Ag9Al5Ga in R3 by BEEF-vdW (remark: doubtful: it includes the strain energy of another functional's geometry) => energy of formation 0.05 eV/atom
BaCdPt in P4/nmm by BLYP => volume 29.0 Å³/atom
Cs6H4ClF in C2/m by optB88-vdW (remark: doubtful) => hole mass (harmonic mean over directions) 1.676 m_e
AgCu3Zn4 in P4/mmm, uniaxially strained by +1.5% along [001] by GGA-PBEsol => volume 13.1 Å³/atom
ClCuLaO7Sb2 in P4/mmm by PBEsol+DMFT => largest lasting moment of a d shell in the paramagnet 0.901 μB, largest instantaneous moment of a d shell 0.968 μB, mass enhancement of the quasiparticles 2.179
AlLu4Mg3 in P4/mmm by r²SCAN => elastic constant C33 68.19 GPa, elastic constant C44 62.75 GPa, Poisson's ratio (Hill average) 0.233, longitudinal speed of sound in a polycrystal 3.821 km/s, transverse speed of sound in a polycrystal 2.254 km/s, elastic Debye temperature 256.0 K
Co6GeV in P4/mmm, -1.5% (001) biaxial strain by TASK (remark: doubtful) => net moment 0.83 μB/atom
AlB5N4P2 in P-6m2 by MS-B86bl (remark: doubtful: it includes the strain energy of another functional's geometry) => energy of formation 0.02 eV/atom
Au6NiPd in I4/mmm, +2% (001) biaxial strain by r²SCAN => strain normal to the (001) plane -3.452 %
Ni3Rh4 in Cm, at 2.5 gigapascals by r²SCAN => volume 12.5 Å³/atom
Ga2AlAsN2 in C2221 by rev-vdW-DF2 (remark: doubtful) => hole mass (harmonic mean over directions) 0.256 m_e
O2Si in P6322, uniaxially strained by -0.8% along [0001] by HSE => mean electron mass 0.58 m_e; vs observed: O2Si (amorphous): electron mass 0.5 m_e (film, tunnelling effective mass, thermally grown thin oxide, Fowler-Nordheim tunnelling)
Se2W in P-6m2, -1.5% (0001) biaxial strain by r2SCAN+D3(BJ) => volume 20.6 Å³/atom; vs observed: unstrained Se2W (P63/mmc): volume 20.26 Å³/atom (diffraction)
Al2MnO6Ti in R3, -0.5% (0001) biaxial strain by HSE (remark: not the ground state) => lattice constant a 4.944 Å, lattice constant c 13.34 Å, density 4.458 g/cm³, mean distance to the nearest neighbour 1.893 Å, shortest distance from O to its first shell of neighbours 1.844 Å, longest distance from O to its first shell of neighbours 2.306 Å
CuGaSTe in Cc, -1% (001) biaxial strain by HSE => volume 22.7 Å³/atom
NbSe4Zr in P2/m, uniaxially strained by +3% along [001] by v2-sregTM => density of states within about 0.2 eV of the Fermi level 0.471 states/eV per atom
CdMg3O6Sn2 in P4mm by r2SCAN+rVV10 => energy of formation -1.83 eV/atom
AuPt3Y2 in P4mm by vdW-DF-cx => energy of formation -0.90 eV/atom
LuNbO4 in P2/c by GGA-PBEsol => energy of formation -3.24 eV/atom
Cl3MnRb in P4/mbm, ++− spin pattern by r²SCAN => largest spin moment on one atom 4.524 μB, energy relative to the parallel start -21.53 meV per Mn atom; vs observed: Cl3MnRb (phase not stated): ordered moment 3.9 μB (for Mn, 4.2 K, from (100)+(003)+(101) magnetic lines, neutron diffraction)
Ga2S2Te in I41md, -1% (110) biaxial strain by r²SCAN => theoretical band gap 2.45 eV
Au7Ni3 in C2/m by GGA-PBEsol => energy of formation 0.07 eV/atom
Au8Ta in I4/mmm by GGA-PBEsol => theoretical band gap 0.00 eV
LaSeH in P-6m2 by MACE-MPA-0+D3(BJ) (machine-learned potential) (remark: without LO-TO splitting) => top optical phonon 983 cm-1
AuGa3Zr2 in R-3m by mBEEF => density of states within about 0.2 eV of the Fermi level 0.508 states/eV per atom
UPt2Si2 in I4/mmm by r²SCAN => net moment 0.00 μB/atom
ZnAl2SnN4 in I-42m by r²SCAN => mean electron mass 0.22 m_e
AuSc2 in I4/mmm by TPSS => volume 21.3 Å³/atom
Ni4S4Zr in I-42m by GGA-PBEsol => energy of formation -0.55 eV/atom
NbPtTa in P4/nmm by SevenNet-l3i5 (machine-learned potential) => bulk modulus 190 GPa
CoCuRuTi3 in I4/mmm by PET-OMat-S (machine-learned potential) => volume 14.2 Å³/atom
CdPb3S3Se in R3m by PET-OMAD-S (machine-learned potential) => energy of formation -0.53 eV/atom